According to HSEsol, BiCuOSe (bismuth copper oxyselenide) (P4/nmm, #129) has a C33 of 116 GPa, a C44 of 39.3 GPa and a C66 of 53.1 GPa.
At the r²SCAN+rVV10 with independent particles and G0W0's gap, where absorption reaches 1 per μm level, beta-gallium(II) sulfide (P63/mmc, #194) (after r2SCAN+rVV10 structural relaxation) (remark: by direct transitions alone, 0.50 eV above the indirect gap) shows a calculated optical (excitonic) gap of 3.27 eV. Experimentally, it has a band gap of 2.5 eV.
According to DD-r²SCANH with spin-orbit coupling, Bi7F11O5 (C2, #5) (at the r²SCAN equilibrium geometry) has a calculated min. direct gap of 5.83 eV. In the lab, Bi7F11O5 (C2) shows a band gap of 4.05 eV (UV-vis diffuse reflectance).
According to vdW-DF-cx, rock-salt PbSe (Fm-3m) has a V/N of 29 Å^3/atom. In the lab, it shows a volume of 28.45 Å³/atom (120 K, diffraction).
At the r²SCAN, Reuss's bound, as under hydrostatic pressure level, NbSe3 (niobium triselenide) (P21/m, #11) shows an incompressibility of 24 GPa.
At the r²SCAN0 level, CdSb (cadmium antimonide) (Pbca, #61) shows a C33 of 81.7 GPa, a C44 of 18.1 GPa and a C66 of 27.8 GPa.
According to rev-vdW-DF2, goslarite (ZnSO4·7H2O) has a calculated min. direct gap of 4.81 eV.
According to HSE06, hP12-WB2 (P63/mmc) has a lattice constant a of 3.007 Å and a lattice parameter c of 13.884 Å. Measurements on it find a = 2.983, c = 13.879 Å (X-ray diffraction).
According to PBE+D3, W5Si3-type Cr5Si3 has a V/N of 11 Å^3/atom. In the lab, it shows a volume of 12.18 Å³/atom (diffraction).
According to r²SCAN+rVV10, rock salt europium(II) oxide has a G (polycrystalline average) of 67.6 GPa, an isotropic Young's modulus of 168 GPa, an isotropic transverse contraction ratio of 0.245, a C11 of 232 GPa, a C12 of 49.4 GPa and a C13 of 49.4 GPa. Experiment gives it a C11 of 192 GPa (single crystal, 78 K, ultrasonic velocities) and a C12 of 42 GPa (ultrasonic velocity).
At the LDA level, Ge3Ta5 (I4/mcm, #140) shows a V/N of 16 Å^3/atom.
At the BEEF-vdW level, H4B2O4 (bis-boronic acid) (P21/c, #14) shows a heat of formation of -1.3 eV/atom. When H4B2O4 (phase not stated) is measured, the formation enthalpy is -335.6 kcal/mol (single crystal, 298 K, reaction calorimetry).